Simulation summary

r2SCAN+D3(BJ) predicts that TiO2 in #88 (using the NbO2 cell parameters) has a me* of 1.29 m_0. Experiment gives unstrained TiO2 (anatase, I41/amd) an electron mass of 1 m_e (smallest effective mass, slightly oxygen-deficient).

r²SCAN gives TiIn2RbCl6 in #146 (biaxially strained by -1.5% in the (0001) plane) an electronic density of states near the Fermi level (within about 0.2 eV) of 0.493 states/eV per atom, a spin polarisation near the Fermi level of 100 % and a largest local spin magnetic moment μ_spin of 0.822 μ_B.

vdW-DF2 gives CdNaI3 in #148 a hole effective mass (harmonic mean over directions) of 1.304 m_0.

r²SCAN gives γ-ZrH (biaxially strained by +1.6% in the (001) plane) an electronic density of states near the Fermi level (within about 0.2 eV) of 0.456 states/eV per atom, an energy difference ΔE with respect to the unstrained lattice of 3.582 meV atom⁻¹ and a mean biaxial stress (tension positive) of 2.737 GPa.

HSE predicts that Al2NiPt2Ru3 in #123 (remark: doubtful: it includes the strain energy of another functional's geometry) has an E_f of -0.3 eV/atom.

r²SCAN predicts that ordered Rb0.5Na0.5BiTi2O6 in #38 has an E_f of -2.7 eV/atom.

HSE gives PtRaCl6 in #166 a theoretical minimum direct band gap of 3.029 eV and a median optical transition energy of 8.906 eV.

vdW-DF3-opt2 predicts that SrTe3 in #113 has a GH of 20.93 GPa, a VRH Young's modulus of 52.49 GPa, a C11 of 53.17 GPa, a C12 of 32.26 GPa and a C13 of 20.66 GPa.

GGA-PBEsol predicts that MgHg2SSe2 in #164 (remark: doubtful) has a cell volume per atom of 21 Å³/atom.

PBEsol+DMFT gives AuPdSb2 in #164 (at 2 GPa) a maximum PM-phase persistent d-shell moment of 0.013 μ_B, a largest instantaneous d-electron local moment of 0.723 μ_B and a quasiparticle mass enhancement of 1.006.

MACE-MPA-0 (machine-learned potential) gives NbSe2 in #205 (remark: doubtful: it includes the strain energy of another functional's geometry) an E_f of -0.4 eV/atom.

WC gives Sc5Ag4Tl in P4/mmm (remark: doubtful: the average over energy may be far from the value at the Fermi level itself, and can even change the other way) an electronic density of states near the Fermi level (within about 0.2 eV) of 0.908 states/eV per atom.

GGA-PBEsol gives FeNi5Al in P4/mmm (remark: not the ground state) an electronic density of states near the Fermi level (within about 0.4 eV) of 1.190 states/eV per atom, a GH of 64.40 GPa, a VRH Young's modulus of 171.5 GPa, a highest Gamma-point phonon wavenumber of the calculated cell of 407.5 cm^-1, a largest local spin magnetic moment μ_spin of 2.714 μ_B and a polycrystalline Poisson's ratio ν (Hill average) of 0.331.

HSE predicts that InGeP in P3m1 has a length of lattice vector a of 4.112 Å, a c-axis lattice parameter of 10.15 Å, a theoretical density of 4.880 g cm⁻³, a nearest-neighbor distance averaged over all atoms of 2.467 Å, a shortest In–neighbor distance in the first coordination shell of 2.526 Å and a first-shell In bond distance (max.) of 2.657 Å.

GLLB-SC gives zinc-blende BeSe (biaxially strained by -3% in the (111) plane) a me* of 0.34 m_0.

PET-OMat-S (machine-learned potential) predicts that ZnAl2Mg2S6 in #12 has an E_f of -1.1 eV/atom.

r²SCAN predicts that C3H9ClSi in #11 has a me* of 0.54 m_0.

GGA-PBEsol predicts that NiIr6Co2 in #69 has a magnetization M of 0.3 μB per atom.

PET-OMat-S (machine-learned potential) predicts that Be3MgSe4 in #215 (biaxially strained by -3% in the (001) plane) has a cell volume per atom of 19 Å³/atom.

SevenNet-0 (machine-learned potential) gives PbGe3S4 in #47 a cell volume per atom of 22 Å³/atom.

DFT-LDA predicts that N in Immm (remark: doubtful: it relaxed to a cell whose proportions differ from the given one's by over 8%) has a me* of 1.38 m_0.

HSE gives CaAg2SnS4 in I-42m an E_f of -0.8 eV/atom.

PBEsol+DMFT gives Sn2NiSrGe in #107 a maximum PM-phase persistent d-shell moment of 0.042 μ_B, a largest instantaneous d-electron local moment of 0.943 μ_B and a quasiparticle mass enhancement of 1.069.

GGA-PBEsol predicts that Au6PdTi in #12 (under uniaxial strain of +2% in the [100] direction) has a cell volume per atom of 16 Å³/atom.

r²SCAN gives BeIn5O8 in F-43m a cell volume per atom of 13 Å³/atom.

r²SCAN predicts that elpasolite CrKCs2F6 has a theoretical density of 4.306 g cm⁻³, a nearest-neighbor distance averaged over all atoms of 2.243 Å, a length of lattice vector a of 8.989 Å and an average Cr-site bond length (6 nearest neighbors) of 1.925 Å. In the lab, CrKCs2F6 (Fm-3m) shows a = 9.004 Å (diffraction).

HSE12s gives Zr2TiGa3 in P4/mmm a cell volume per atom of 18 Å³/atom.

HSE06@PBE gives ordered MgSi0.5Ge0.5O3 in #1 (under uniaxial strain of +1.5% in the [001] direction) a theoretical VBM–CBM gap of 2.6 eV.

r2SCAN+rVV10 predicts that Sn9C7 in #156 has an electronic density of states near the Fermi level (within about 0.4 eV) of 0.257 states/eV per atom.

BLYP+D3(BJ) gives C2F4 in #14 (at 6 GPa) a theoretical minimum direct band gap of 4.751 eV.

r²SCAN predicts that ordered Na0.5Li0.5BC in #187 (under uniaxial strain of +3% in the [0001] direction) has a cell volume per atom of 9 Å³/atom.

GGA-PBEsol predicts that ordered Cd0.5Zn0.5Se0.5Te0.5 in #25 has a vt (polycrystal) of 1.839 km s⁻¹ and a Debye temperature from elastic constants of 202.7 K.